First-principles data

[DD-RSH-CAM] monoclinic ZrS3 (space group P2_1/m), Cu_{S} defect (site 1 of 3), substitution level 1/24 (remark: doubtful): theoretical largest eigenvalue gap in the neighborhood of the Fermi level = 1.160 eV, total spin moment per cell = 1 Bohr magnetons; vs expt.: undoped ZrS3 (monoclinic, P21/m): optical gap 2.17 eV (single crystal, optical transmission)
[DFT-r2SCAN] ZrSnSe4, Hf_{Zr} defect in a sheet, substitution level 1/4: theoretical largest eigenvalue gap in the neighborhood of the Fermi level = 0.779 eV, theoretical HOMO-LUMO energy gap ΔEHL = 0.779 eV
[DFT-PBEsol] CsIO3 (space group R3m), under -1.6% of biaxial strain in the (0001) plane: theoretical largest eigenvalue gap in the neighborhood of the Fermi level = 2.549 eV, theoretical HOMO-LUMO energy gap ΔEHL = 2.549 eV; vs expt.: unstrained CsIO3 (R3m): band gap 4.2 eV (powder)
[DFT-HSE06] tetragonal GdBi2O4Cl (space group P4/mmm), Sn_{Bi} defect, 25% Sn-doped, under -3% (001) epitaxial strain (remark: doubtful: the run may have ended in a false, metastable or unconverged electronic or spin state): theoretical largest eigenvalue gap in the neighborhood of the Fermi level = 0.791 eV, theoretical HOMO-LUMO energy gap ΔEHL = 0.000 eV, total spin moment per cell = 13.89 Bohr magnetons; vs expt.: undoped GdBi2O4Cl (P4/mmm): band gap 2.34 eV (powder, diffuse reflectance)
[DFT-HSE06] gamma-TeO2 (space group P2_12_12_1), Pd_{Te} defect, with 25% palladium: theoretical largest eigenvalue gap in the neighborhood of the Fermi level = 1.720 eV, theoretical HOMO-LUMO energy gap ΔEHL = 0.000 eV; vs expt.: undoped TeO2 (amorphous): optical gap 3.79 eV (UV optical absorption)
[DFT-HSE06] ordered PtS0.5Se1.5, neutral Vac_{S} defect (site 1 of 2) in a sheet, 36-atom supercell: theoretical largest eigenvalue gap in the neighborhood of the Fermi level = 0.733 eV, theoretical HOMO-LUMO energy gap ΔEHL = 0.733 eV
[DFT-HSE06] monoclinic Sr2LuBiO6 (space group C2/m): theoretical largest eigenvalue gap in the neighborhood of the Fermi level = 3.564 eV, theoretical HOMO-LUMO energy gap ΔEHL = 3.564 eV
[DFT-HSE06] CuGeO3, Li substituting for Cu in a sheet, 1 in 6 (remark: doubtful): theoretical largest eigenvalue gap in the neighborhood of the Fermi level = 1.771 eV
[HSE12] triclinic LiMnPO5 (space group P-1), Si_{P} defect, substitution level 1/4: theoretical largest eigenvalue gap in the neighborhood of the Fermi level = 3.130 eV, theoretical HOMO-LUMO energy gap ΔEHL = 3.130 eV, total spin moment per cell = 1 Bohr magnetons, maximum local spin moment = 2.639 Bohr magnetons
[DFT (LDA)] orthorhombic CaMg3O4 (space group Pmmm), N_{O} defect (site 2 of 3), substitution level 1/16: theoretical largest eigenvalue gap in the neighborhood of the Fermi level = 3.212 eV, theoretical HOMO-LUMO energy gap ΔEHL = 0.138 eV
[PBE0-1/3] monoclinic K2NaInBr4 (space group P2/m), neutral O_{i} defect, 32-atom supercell: theoretical largest eigenvalue gap in the neighborhood of the Fermi level = 4.198 eV, theoretical HOMO-LUMO energy gap ΔEHL = 4.198 eV
[HISS+SOC] In4GaBAs6 (space group P1): theoretical largest eigenvalue gap in the neighborhood of the Fermi level = 0.512 eV, theoretical HOMO-LUMO energy gap ΔEHL = 0.512 eV
[DFT-HSE06] PbBiO2Cl (space group P21/m), As substituting for Bi, 1 in 8: theoretical largest eigenvalue gap in the neighborhood of the Fermi level = 2.974 eV, theoretical HOMO-LUMO energy gap ΔEHL = 2.974 eV; vs expt.: undoped PbBiO2Cl (alloy, I4/mmm): band gap 2.55 eV (optical absorption edge)
[DFT-HSE06] K5CoSeO2 (space group P4/mmm), As substituting for Se, 1 in 4 (remark: doubtful: the result may owe much to the strain of another method's geometry): theoretical largest eigenvalue gap in the neighborhood of the Fermi level = 1.605 eV, theoretical HOMO-LUMO energy gap ΔEHL = 0.321 eV
[OFR2] orthorhombic ordered WS0.5Se1.5 (space group Imm2), neutral Vac_{Se} defect (site 3 of 3), 24-atom supercell: theoretical largest eigenvalue gap in the neighborhood of the Fermi level = 0.675 eV, theoretical HOMO-LUMO energy gap ΔEHL = 0.675 eV
[DFT-HSE06] rhombohedral Y3Sc2In2N7 (space group R3m): theoretical largest eigenvalue gap in the neighborhood of the Fermi level = 1.889 eV, theoretical HOMO-LUMO energy gap ΔEHL = 1.889 eV
[RS-DDH] double perovskite MgLa2GeO6, Nb_{Ge} defect, substitution level 1/4: theoretical largest eigenvalue gap in the neighborhood of the Fermi level = 3.458 eV, theoretical HOMO-LUMO energy gap ΔEHL = 2.604 eV, total spin moment per cell = 1 Bohr magnetons, maximum local spin moment = 0.488 Bohr magnetons
[DFT-HSE06] petedunnite (CaZnSi2O6) (space group C2/c), B substituting for Si, 1 in 8: theoretical largest eigenvalue gap in the neighborhood of the Fermi level = 3.728 eV, theoretical HOMO-LUMO energy gap ΔEHL = 2.410 eV, total spin moment per cell = 1 Bohr magnetons, maximum local spin moment = 0.639 Bohr magnetons
[evGW0@PBEsol] Sr2GeO4 (space group Ama2): theoretical largest eigenvalue gap in the neighborhood of the Fermi level = 5.407 eV, theoretical HOMO-LUMO energy gap ΔEHL = 5.407 eV
[DFT-HSE06] tetragonal CaC4O4 (space group I4_1/amd), neutral Vac_{O} defect, 36-atom supercell: theoretical largest eigenvalue gap in the neighborhood of the Fermi level = 2.942 eV, theoretical HOMO-LUMO energy gap ΔEHL = 2.942 eV
[HSEsol] monoclinic Ga4Al3P4As3 (space group Cm), neutral O_{i} defect, 42-atom supercell: theoretical largest eigenvalue gap in the neighborhood of the Fermi level = 2.087 eV, theoretical HOMO-LUMO energy gap ΔEHL = 2.087 eV
[DFT-HSE06] hexagonal SrTa4O11 (space group P6_322), Cu_{Ta} defect (site 1 of 2), substitution level 1/8: theoretical largest eigenvalue gap in the neighborhood of the Fermi level = 3.505 eV, theoretical HOMO-LUMO energy gap ΔEHL = 1.419 eV
[DFT-HSE06] monoclinic VSb2Se4 (space group C2/m), neutral Va_{V} defect (site 2 of 2), 28-atom supercell (remark: doubtful: the moment doesn't fit the electron count, so bands are partly filled on this k-mesh): theoretical largest eigenvalue gap in the neighborhood of the Fermi level = 0.991 eV, theoretical HOMO-LUMO energy gap ΔEHL = 0.000 eV, total spin moment per cell = 7.5 Bohr magnetons, maximum local spin moment = 2.577 Bohr magnetons
[DFT-HSE06] tetragonal Ga3As2Sb (space group P-4m2), Ge_{Sb} defect, substitution level 1/4: theoretical largest eigenvalue gap in the neighborhood of the Fermi level = 0.556 eV, theoretical HOMO-LUMO energy gap ΔEHL = 0.000 eV
[HISS] SrScAgTe3 (space group P21/m): theoretical largest eigenvalue gap in the neighborhood of the Fermi level = 1.317 eV, theoretical HOMO-LUMO energy gap ΔEHL = 1.317 eV
[DFT-HSE06] hexagonal Li3As (space group P6_3/mmc), neutral Li_{i} defect, 24-atom supercell (remark: doubtful): theoretical largest eigenvalue gap in the neighborhood of the Fermi level = 0.638 eV, total spin moment per cell = 0.500 Bohr magnetons, maximum local spin moment = 0.012 Bohr magnetons
[DFT-HSE06] monoclinic Cr2MnZnF8 (space group C2/m), neutral Vac_{F} defect (next to 1 Cr and 1 Mn), 24-atom supercell (remark: not the ground state): theoretical largest eigenvalue gap in the neighborhood of the Fermi level = 1.292 eV, theoretical HOMO-LUMO energy gap ΔEHL = 1.292 eV, total spin moment per cell = 25 Bohr magnetons, maximum local spin moment = 4.431 Bohr magnetons
[r2SCAN+D3(BJ)-ATM] rhombohedral Y6MoO12 (space group R-3): theoretical largest eigenvalue gap in the neighborhood of the Fermi level = 2.633 eV, theoretical HOMO-LUMO energy gap ΔEHL = 2.633 eV
[DFT-r2SCAN] orthorhombic CsBiNb2O7 (space group Pmc2_1), S_{O} defect (site 4 of 4), with 3.57% sulfur: theoretical largest eigenvalue gap in the neighborhood of the Fermi level = 2.383 eV, theoretical HOMO-LUMO energy gap ΔEHL = 2.383 eV
[DFT-HSE06] triclinic CsPH (space group P1), neutral Vac_{H} defect (3-fold site), 36-atom supercell: theoretical largest eigenvalue gap in the neighborhood of the Fermi level = 1.666 eV, theoretical HOMO-LUMO energy gap ΔEHL = 1.666 eV, total spin moment per cell = 1 Bohr magnetons, maximum local spin moment = 0.234 Bohr magnetons
[r2SCAN+D3(BJ)+SOC] KBa2O6I (space group R-3), Ca substituting for K, 1 in 4: theoretical largest eigenvalue gap in the neighborhood of the Fermi level = 3.192 eV, theoretical HOMO-LUMO energy gap ΔEHL = 0.000 eV
[DFT-HSE06] trigonal Ga4Al2P3Sb3 (space group P3m1): theoretical largest eigenvalue gap in the neighborhood of the Fermi level = 0.223 eV, theoretical HOMO-LUMO energy gap ΔEHL = 0.223 eV